Simulation summary

HSE06 gives ditantalum pentoxide (No. 65) (pressurized to 3 GPa) a calculated smallest direct gap of 4.180 eV. As measured, Ta2O5 (Amm2) at ambient pressure has a band gap of 4.0 eV (powder, diffuse reflectance).
r2SCAN+SOC predicts that ZnCs4Sb2 (No. 166) has a formation energy of -0.60 eV per atom.
PET-OMat-S (machine-learned potential) gives Rb2ZrBr6 (Fm-3m) a formation energy of -1.78 eV per atom.
PBEsol gives Be3Zn3Se5Te (No. 156) an elastic Debye temperature of 323.6 K.
GFN1-xTB (tight binding) gives titanium(II) oxide (No. 189) (under biaxial strain of +3% in the (0001) plane) a volume of 10.5 Å³ per atom. In the lab, unstrained TiO (Fm-3m) shows a volume of 9.11 Å³/atom (diffraction).
r²SCAN predicts that ordered Si0.5Ge0.5 (No. 44) (under biaxial strain of -1.6% in the (001) plane) (remark: without LO-TO splitting) has a highest zone-center phonon frequency of 483 cm⁻¹. Experimentally, Si0.5Ge0.5 (diamond-type random alloy, Fd-3m) has a highest zone-centre phonon of 490 cm⁻¹ (film, 300 K, Raman scattering).
LDA predicts that ThSi2-type BaGe2 (I41/amd) has a density of states within about 0.2 eV of the Fermi level of 0.377 states/eV per atom.
HSE06 predicts that YTa2Rh3 (P4/mmm) has a volume of 17.6 Å³ per atom.
r2SCAN+D3(BJ)-ATM gives Ga4CdP4Se (No. 160) (+3.6% shear, axes [1-100] and [11-20]) an energy relative to the unstrained cell of 4.403 meV/atom and a shear stress of 1.829 GPa.
PET-OMat-S (machine-learned potential) predicts that zinc metagermanate ilmenite has a volume of 10.3 Å³ per atom.
r2SCAN+D4 gives CdPSeS2 (No. 12) a hole mass (harmonic mean over directions) of 0.826 m_e.
r²SCAN gives ordered SrPb2Te2.5S0.5 (No. 12) a mean electron effective mass of 0.21 electron masses.